Task: estimate the PBEsol result for a neutral sulfur vacancy (3-fold site) in trigonal CuScS$_2$ (#156) (cell size N$_{atoms}$ = 36).
Answer: computed largest energy gap near the Fermi level 1.302 eV and computed energy gap between occupied and unoccupied states 1.302 eV
Measurements on undoped CuScS2 (P3m1) find a band gap of 2.05 eV (powder, diffuse reflection spectroscopy).

Q: What does LDA give for rhombohedral CoIr(11$\bar{2}$0) surface (#166) (7.8 Å thick film)?
A: The average DOS within approximately ±0.2 eV of the Fermi level is 1.529 states/eV per atom, the degree of spin polarisation around E$_F$ is -11.69 % and the maximum atom-resolved spin moment is 1.480 μB.

Task: estimate the PBE result for InAl2BP4 (Pm).
Answer: formation energy from the elements -0.3 eV/atom

Q: What does LDA give for monoclinic Al$_5$Ni$_2$(100) surface (#12) (8.9 Å thick film)?
A: The work function Φ is 4.0 eV.

Q: What does PBE+D3 give for monoclinic GeSi$_2$N$_4$(010) surface (#11) (7.4 Å thick film)?
A: The computed band-gap energy is 1.0 eV.

Q: What does PBEsol give for manganese on the nickel site in cubic Ni$_3$CoSi$_8$ (#221) (1 out of 6)?
A: The substitution energy is 0.3 eV.

Task: estimate the PBE result for orthorhombic Ga$_6$NbTa (#67).
Answer: formation energy from the elements -0.2 eV/atom

Task: estimate the HSE06 result for tetragonal SnSiO$_4$(100) surface (#82) (5.3 Å thick film).
Answer: ionisation energy 9.0 eV